Simulation summary

[PBEsol] TlRbCs₂Cl₄ (space group I4/mmm, tetragonal), -1% [001] uniaxial strain: computed band gap Eg = 3.84 eV
[r2SCAN] Sc2InAlN4 (space group Cmmm): cell volume per atom = 10.9 Å3/atom
[HSE06] SrLi₄Sb₂ (space group R3̄m, rhombohedral): cell volume per atom = 23.0 Å3/atom
[HSE06] Ni₂SrAs₂ (space group I4/mmm, tetragonal), -1.5% biaxial strain parallel to (100): computed band gap Eg = 0.00 eV [observed: unstrained Ni2SrAs2 (I4/mmm): band gap 0 eV (a metal, no gap)]
[TM] Zr2BTe (space group P63/mmc): density of states N(E) averaged over approximately EF ± 0.2 eV = 0.509 states/eV per atom
[vdW-DF2] AlSe (space group R3̄m, rhombohedral), keeping the AlTe lattice (remark: without LO-TO splitting): maximum zone-center phonon frequency (no LO-TO splitting) = 394 cm^-1
[PBEsol] W₂RuN₃ (space group Cm, monoclinic): minimum optical phonon frequency ω_min at the Γ point (imaginary modes negative) = 100.8 cm^-1, electron-phonon coupling strength λ = 0.476, mean free path le of conduction electrons at 300 K = 4.555 nm
[AM05] KSeBiS (space group Cm, monoclinic): electron effective mass = 0.73 m_0
[r2SCAN] Li3Rh6Si2Ge (space group Immm): density of states N(E) averaged over approximately EF ± 0.4 eV = 0.241 states/eV per atom, highest zone-center phonon frequency of the computed cell = 495.1 cm^-1, mixing enthalpy with respect to Fm3̄m LiRh₂Ge and Fm3̄m LiRh₂Si = 2.280 meV atom⁻¹
[r2SCAN] Ti6AlGaC2 (space group Fm-3m): bulk modulus B0 = 163 GPa
[PBEsol] SnZnLi₂S₄ (space group I4̄2m, tetragonal) (remark: doubtful): hole eff. mass (directional harmonic avg.) = 0.571 m_0
[PBEsol] GeSi₅ (space group Imm2, orthorhombic), +1% [001] uniaxial strain: lattice parameter a = 3.857 Å, cell parameter along the b axis = 11.56 Å, cell parameter along the c axis = 5.518 Å, ρ = 2.876 g/cm³, nearest-neighbor distance averaged over all atoms = 2.360 Å, shortest center-to-vertex distance in the Ge coordination polyhedron = 2.392 Å